Simulation summary

anti-Ruddlesden-Popper Ba4Sb2O [I4/mmm, tetragonal] by HSE06 → computed minimum vertical gap between the valence and conduction bands 1.19 eV
B2O3 [P41212, tetragonal] by HSE06 → computed minimum vertical gap between the valence and conduction bands 7.85 eV, mass density 1.63 g/cm^3; vs measured: B2O3 (amorphous): density 1.8 g/cm³
ZnIn2S4 [I-4, tetragonal] by HSE06 → computed minimum vertical gap between the valence and conduction bands 2.66 eV; vs measured: ZnIn2S4 (hexagonal, P63mc): band gap 2.5 eV (powder, 300 K, UV-Vis diffuse reflectance)
perovskite CaPbO3 by r2SCAN → computed minimum vertical gap between the valence and conduction bands 1.22 eV
γ-Fe2SiO4 [Fd-3m] by r2SCAN+U → computed minimum vertical gap between the valence and conduction bands 2.70 eV
Ag3BiSe3 [R3c, rhombohedral] by r2SCAN+rVV10 → computed minimum vertical gap between the valence and conduction bands 1.25 eV
Cu3AsS4 [I-42m] by HSE06 → computed minimum vertical gap between the valence and conduction bands 0.87 eV; vs measured: band gap 1.2 eV
BaTcO3Cl3 [P31c, trigonal] by r2SCAN+rVV10 → computed minimum vertical gap between the valence and conduction bands 2.28 eV
Ac2TiO2N2 [I4/mmm, tetragonal] by r2SCANh → computed minimum vertical gap between the valence and conduction bands 1.58 eV, mass density 8.93 g/cm^3, energy relative to competing phases 77 meV atom⁻¹
NaLiUF8 [I-4, tetragonal] by r2SCAN+U → computed minimum vertical gap between the valence and conduction bands 3.31 eV
Na3PO4 [I-42m, tetragonal] by HSE06 → computed minimum vertical gap between the valence and conduction bands 5.89 eV
ZrSeS [Pnma] by HSE06 → computed minimum vertical gap between the valence and conduction bands 1.37 eV